Computed values

Ni5PTl (space group P4/mmm) was studied in HSE12s+SOC, where its density of states within about 0.2 eV of the Fermi energy equals 0.135 states/eV per atom.
Within PBEsol, Ru4IrRhSi2 (space group P-4m2) is found to have a density of states within about 0.2 eV of the Fermi energy of 1.079 states/eV per atom.
La3Ni2Pd (space group P4/mmm) was studied in PBEsol, where its density of states within about 0.2 eV of the Fermi energy equals 0.905 states/eV per atom, its G_Hill equals 15.28 GPa, its Hill Young's modulus E_H equals 42.88 GPa, its elastic modulus C11 equals 107.8 GPa, its elastic modulus C12 equals 54.41 GPa and its elastic modulus C13 equals 56.44 GPa.
Within BEEF-vdW, MnTi (space group P4/nmm) (remark: doubtful: it relaxed to a cell whose proportions differ from the given one's by over 8%) is found to have a density of states within about 0.2 eV of the Fermi energy of 1.365 states/eV per atom, an average v_F of 2.356 10⁵ m/s, a G_Hill of 51.22 GPa, a Hill Young's modulus E_H of 139.1 GPa, an elastic modulus C11 of 305.1 GPa and an elastic modulus C12 of 83.84 GPa.
CuPt4Ti (space group F-43m) was studied in r2SCAN, where its density of states within about 0.2 eV of the Fermi energy equals 0.524 states/eV per atom.
BIr3Sm (space group Pm-3m) (under biaxial strain of +0.75% in the (001) plane) was studied in r2SCAN, where its density of states within about 0.2 eV of the Fermi energy equals 1.687 states/eV per atom, its DOS spin polarization near E_F equals 69.00 %, its largest local magnetic moment (spin contribution) equals 5.051 μ_B, its strain energy E_s equals 2.331 meV/atom and its average in-plane stress (tensile positive) equals 3.268 GPa.
Within r²SCAN-L, Hf2ReRh (space group P4/mmm) is found to have a density of states within about 0.2 eV of the Fermi energy of 0.319 states/eV per atom.
Within LDA, Ti3Mo3C4 (space group P3m1) is found to have a density of states within about 0.2 eV of the Fermi energy of 0.735 states/eV per atom.
AgAl4IrSc2 (space group Amm2) (under biaxial strain of -1% in the (010) plane) was studied in r2SCAN, where its density of states within about 0.2 eV of the Fermi energy equals 0.419 states/eV per atom, its strain energy E_s equals 2.199 meV/atom and its average in-plane stress (tensile positive) equals -1.933 GPa.
Zr2PdLi3Al2 (space group P3m1) (on the lattice of Zr2PdCu3Al2) was studied in LDA, where its density of states within about 0.2 eV of the Fermi energy equals 0.683 states/eV per atom.
NiPt (space group Amm2) was studied in PBEsol, where its density of states within about 0.2 eV of the Fermi energy equals 1.663 states/eV per atom, its DOS spin polarization near E_F equals -63.21 % and its largest local magnetic moment (spin contribution) equals 0.789 μ_B. Measurements on Ni0.5Pt0.5 (alloy, Fm-3m) find an ordered moment of 0.28 μB (for Ni, magnetic diffuse neutron scattering).
Within r²SCAN+D3(BJ), Ag3La4Rh (space group Pmm2) is found to have a density of states within about 0.2 eV of the Fermi energy of 0.815 states/eV per atom.
Ti2CuAl (space group P21/m) (+1.2% uniaxial strain along [100]) was studied in PBEsol, where its density of states within about 0.2 eV of the Fermi energy equals 0.742 states/eV per atom, its strain energy E_s equals 0.578 meV/atom and its uniaxial stress (tension positive) equals 1.399 GPa.
AlIrTaTc (space group P4_2/mmc) was studied in optB88-vdW, where its density of states within about 0.2 eV of the Fermi energy equals 0.144 states/eV per atom.
Within PBEsol, AsCuSe4 (space group C2/m) is found to have a density of states within about 0.2 eV of the Fermi energy of 0.505 states/eV per atom.
Nb5Ti4 (space group P-3m1) was studied in r²SCAN+SOC, where its density of states within about 0.2 eV of the Fermi energy equals 1.800 states/eV per atom.
NiAs-type TiTe (space group P63/mmc) (at 3 GPa) was studied in PBEsol, where its density of states within about 0.2 eV of the Fermi energy equals 0.582 states/eV per atom and its average v_F equals 2.180 10⁵ m/s.
CuO (copper(II) oxide) (space group P4_2/mmc) was studied in LAK, where its density of states within about 0.2 eV of the Fermi energy equals 0.537 states/eV per atom and its average v_F equals 3.041 10⁵ m/s.
Nb5Ni2 (space group I4/mmm) (with the lattice vectors of Nb5Pd2) was studied in HSE06, where its density of states within about 0.2 eV of the Fermi energy equals 0.869 states/eV per atom.
Within HISS, Ba2Cu6In (space group P-3m1) is found to have a density of states within about 0.2 eV of the Fermi energy of 0.373 states/eV per atom.
AsPdRh (space group P-62m) (ε_[0001] = -2%, uniaxial) was studied in r²SCAN-L, where its density of states within about 0.2 eV of the Fermi energy equals 0.287 states/eV per atom.
ordered In0.75Ga0.25Te0.75Se0.25 (space group Cm) (ε_[010] = -1.5%, uniaxial) was studied in LDA, where its density of states within about 0.2 eV of the Fermi energy equals 0.421 states/eV per atom.
Within r2SCAN, Au2CaMg2 (space group I4/mmm) is found to have a density of states within about 0.2 eV of the Fermi energy of 0.420 states/eV per atom.
PrAgAl3 (space group I4mm) was studied in r2SCAN, where its density of states within about 0.2 eV of the Fermi energy equals 0.657 states/eV per atom, its DOS spin polarization near E_F equals 51.93 %, its G_Hill equals 45.08 GPa, its Hill Young's modulus E_H equals 112.9 GPa, its elastic modulus C11 equals 129.2 GPa and its elastic modulus C12 equals 38.27 GPa.
manganese aluminium boride MAB phase (space group Cmmm) was studied in LDA, where its density of states within about 0.2 eV of the Fermi energy equals 0.625 states/eV per atom, its DOS spin polarization near E_F equals 13.85 % and its largest local magnetic moment (spin contribution) equals 0.269 μ_B. Experiment gives it an ordered moment of 0.71 μB (for Mn, 1.6 K, neutron powder diffraction).
Within r²SCAN+D3(BJ), ordered Sb2S0.5Se2.5 (space group C2/m) is found to have a density of states within about 0.2 eV of the Fermi energy of 0.091 states/eV per atom.
Within PBEsol+SOC, AlCoNbNi (space group F-43m) is found to have a density of states within about 0.2 eV of the Fermi energy of 1.012 states/eV per atom, a largest local magnetic moment (spin contribution) of 0.453 μ_B and a maximum on-site orbital magnetic moment (absolute value) of 0.023 μ_B.
Within WC, AgGa4PdTi2 (space group Amm2) is found to have a density of states within about 0.2 eV of the Fermi energy of 0.700 states/eV per atom.
Within LDA, C2CaMn2 (space group Fddd) (ferromagnetic) is found to have a density of states within about 0.2 eV of the Fermi energy of 0.765 states/eV per atom, a DOS spin polarization near E_F of -49.97 % and a largest local magnetic moment (spin contribution) of 0.701 μ_B.
Within r2SCAN, HgPbSTe (space group I-4m2) is found to have a density of states within about 0.2 eV of the Fermi energy of 0.264 states/eV per atom.
Within PBEsol, Co2In3Mn (space group P4/mmm) is found to have a density of states within about 0.2 eV of the Fermi energy of 0.598 states/eV per atom, a DOS spin polarization near E_F of -20.94 %, a G_Hill of 54.49 GPa, a Hill Young's modulus E_H of 142.1 GPa, an elastic modulus C11 of 178.6 GPa and an elastic modulus C12 of 81.93 GPa.
Within r²SCAN-L, BiCaSbZn (space group I4/mmm) (under biaxial strain of +1% in the (100) plane) is found to have a density of states within about 0.2 eV of the Fermi energy of 0.143 states/eV per atom.